crystal	space group	case	experiment	theory	result
calcium cadmium arsenide (CaCd2As2)	P-3m1	-1.5% (0001) biaxial strain	-	PBEsol+D3(BJ)	hole conductivity effective mass (directional harmonic mean) 0.095 m₀; strain energy 4.730 meV/atom; average of the two in-plane principal stresses (tension taken as positive) -2.224 GPa
Cs2PbSnI6	Pmc21	+1.5% biaxial strain in the (001) plane	CsPb0.5Sn0.5I3 (alloy, Pnma): band gap 1.34 eV (film, optical absorption)	HSE06@PBE	calculated minimum vertical band gap 2.781 eV